| Formula | Symmetry | System | Method | Remark | Result | measured |
|---|---|---|---|---|---|---|
| H$_4$NF-I | - | point defect $\mathrm{V_{H}}^{0}$ (site 2 of 2), 36-atom cell, from the pure elements | PBE | doubtful: the cell isn't fully relaxed | formation energy E$_f$ 3.3 eV | - |
| ordered MoTe$_{0.25}$Se$_{0.25}$S$_{1.5}$ | - | atomically thin sheet | Stillinger-Weber (force field) | - | mixing enthalpy ΔH$_{mix}$ with respect to Mo$_2$SeS$_3$ and Mo$_2$TeS$_3$ in the same 2D structure 1.693 meV/atom | - |
| Ga2AlAs2Sb | Imm2 | neutral Ga vacancy (next to 4 As), 30-atom cell, from the pure elements | r2SCAN | - | formation energy E$_f$ 3.6 eV | - |
| trigonal ordered HfSe$_{0.75}$Te$_{1.25}$ | P3m1 | - | PBE+D3(BJ) | - | average DOS within approximately ±0.4 eV of the Fermi level 0.242 states/eV per atom | - |
| orthorhombic Zn$_2$BeS$_2$Se(010) slab | Imm2 | 11.1 Å film | r2SCAN | - | conduction band minimum below the vacuum level 2.9 eV | - |
| trigonal ordered Hg$_{0.5}$Zn$_{0.5}$Se | P3m1 | point defect $\mathrm{Bi_{Se}}$ (next to 3 Hg and 1 Zn), 1 in 16 | vdW-DF-C09 | doubtful: the moment doesn't fit the electron count, so bands are partly filled on this k-mesh | total spin magnetic moment of the cell 0.667 μ_B; maximum atom-resolved spin moment 0.232 μ_B | - |
| rock-salt LiCl | Fm-3m | (001) surface, 15.4 Å film | PBEsol | - | E$_{vac}$ − E$_{VBM}$ 7.0 eV | - |
| rhombohedral Ge$_5$Si$_7$ | R3 | point defect $\mathrm{V_{Si}}^{0}$ (next to 1 Ge and 3 Si), 24-atom cell | HSE06 | doubtful: the moment doesn't fit the electron count, so bands are partly filled on this k-mesh | calculated HOMO-LUMO gap 0.000 eV; total spin magnetic moment of the cell 1.25 μ_B; maximum atom-resolved spin moment 0.246 μ_B | - |
| Ta3Mo3N4 | P4mm | (110) surface, 4.3 Å film | r²SCAN+rVV10 | - | average DOS within approximately ±0.2 eV of the Fermi level 0.847 states/eV per atom | - |
| monoclinic Ga$_3$PAsSb(010) slab | Cm | 8.1 Å film | PBEsol | - | calculated E$_{gap}$ 0.9 eV | - |
| monoclinic Sc$_4$YN$_5$(100) slab | C2/m | 18.8 Å film | PBE | - | E$_{vac}$ − E$_{VBM}$ 3.8 eV | - |
| TiSnO4 | I-4m2 | (100) surface, 7.7 Å film | PBE | - | E$_{vac}$ − E$_{VBM}$ 7.1 eV | - |
| monoclinic Pt$_3$S$_2$Se$_4$ | C2/m | - | PBEsol | - | a-axis length 11.60 Å; b-axis lattice constant 3.694 Å; unit-cell edge length c 8.037 Å; mass density 9.328 g/cm³; mean nearest-neighbour distance 2.454 Å; β (conventional cell) 93.61 degrees | - |
| chalcopyrite InCuSe$_2$ | I$\bar{4}$2d | - | SevenNet-l3i5+D3(BJ) (machine-learned potential) | - | atomic volume 24 A^3/atom | volume 24.29 Å³/atom (diffraction) |
| rhombohedral Ni$_3$Co$_3$FeMn | R$\bar{3}$m | point defect $\mathrm{Co_{Fe}}^{0}$, 32-atom cell, from the pure elements | SevenNet-0 (machine-learned potential) | - | formation energy E$_f$ 0.3 eV | - |
| trigonal GaCu$_2$ScO$_4$ | P$\bar{3}$m1 | point defect $\mathrm{Ga_{Sc}}^{0}$, 32-atom cell | r2SCAN | - | mean radial shift ⟨Δr⟩ of the defect's first neighbours (negative if inward) -0.078 Å; greatest distance moved by any host atom 0.081 Å | - |
| rhombohedral MgGaAlO$_4$(11$\bar{2}$0) slab | R3m | 4.8 Å film | BLYP | - | calculated minimum direct energy gap 2.720 eV | - |
| rhombohedral AuAg$_3$S$_2$(0001) slab | R32 | 11.0 Å film | PBE+D3 | - | E$_{vac}$ − E$_{VBM}$ 5.6 eV | - |
| NbMo | P2/m | - | PBEsol | - | minimum nearest-neighbour distance 2.649 Å | - |
| tetragonal LaSH(100) slab | P4/nmm | 12.2 Å film | revPBE+D3(BJ) | - | conduction band minimum below the vacuum level 2.8 eV | - |
| hcp Zn(10$\bar{1}$0) slab | - | 6.8 Å film | RPBE | - | E$_{vac}$ − E$_F$ 4.1 eV | Zn (P63/mmc): work function 4.307 eV (photoelectric) |
| monoclinic W$_2$NbTaS$_5$O$_3$ | Cm | - | TPSS | - | average DOS within approximately ±0.4 eV of the Fermi level 0.370 states/eV per atom | - |
| Heusler Pd$_2$LiGe | - | - | r²SCAN+rVV10 | - | average DOS within approximately ±0.2 eV of the Fermi level 0.424 states/eV per atom; Fermi velocity averaged over the Fermi surface 7.609 10⁵ m/s | - |
| cubic RuAl$_2$(110) slab | Fm$\bar{3}$m | 12.2 Å film | LDA | - | mean nearest-neighbour distance 2.464 Å; slab thickness d between the centres of the outermost atoms 10.31 Å; minimum nearest-neighbour distance 2.428 Å | - |
| Ge4SnC3 | P3m1 | neutral Ge vacancy (site 4 of 4), 32-atom cell | PBE | - | mean radial shift ⟨Δr⟩ of the defect's first neighbours (negative if inward) 0.359 Å; greatest distance moved by any host atom 0.495 Å | - |
| wurtzite SiC(10$\bar{1}$0) slab | - | 8.0 Å film, hydrogen-capped | LDA | - | conduction band minimum below the vacuum level 2.0 eV | - |
| wurtzite AlN | P63mc | neutral Al interstitial, 36-atom cell | r2SCAN | doubtful | total spin magnetic moment of the cell 0.999 μ_B | - |
| Zr2VN3 | P-3m1 | - | MACE-MPA-0 (machine-learned potential) | - | bulk modulus 246 GPa | - |
| VO2 | - | (100) film, about 9 Å thick, with Se for the outermost O | LDA | - | average DOS within approximately ±0.2 eV of the Fermi level 0.497 states/eV per atom; spin polarization near the Fermi level 68.16 %; maximum atom-resolved spin moment 0.999 μ_B | - |
| Si3Ge3N8 | Cc | O substituting for N (site 4 of 8), 1 in 16 | PBEsol | - | energy of substitution -0.5 eV | - |
| rhombohedral Sb | - | point defect $\mathrm{V_{Sb}}^{0}$, 32-atom cell, from the pure elements | SevenNet-l3i5 (machine-learned potential) | - | formation energy E$_f$ 0.9 eV | Sb (rhombohedral, R-3m): vacancy formation energy 1.4 eV |
| tetragonal FeLiP | P4/nmm | point defect $\mathrm{Cu_{Fe}}$, 1 in 8 | r2SCAN | - | energy of substitution 0.2 eV | - |